Calculated properties

formula & space group & system & method & remark & result & experiment \\
\hline
Fe$_{3}$Pd$_{2}$Pt$_{2}$Ni$_{2}$ & Cm & - & DFT-PBEsol & - & formation enthalpy -0.10 eV per atom & - \\
gold & - & (0001) facet, d$_{slab}$ = 9.8 Å & DFT-HSE06 & doubtful: the k-mesh, or the interpolation on it, may be too coarse & WF 5.08 eV & Au (fcc, Fm-3m): work function = 5.26 eV (He I UPS) \\
La2AsTe & P4/mmm & (110) surface, 15.6 Å film & AM05 & doubtful & electronic density of states near the Fermi level (within about 0.2 eV) 0.436 states/eV per atom & - \\
gallium diiodide & C2 & point defect $\mathrm{v_{I}}^{0}$ (site 2 of 2), 48-atom supercell, I-rich conditions & DFT-HSE06 & - & formation energy 1.94 eV & - \\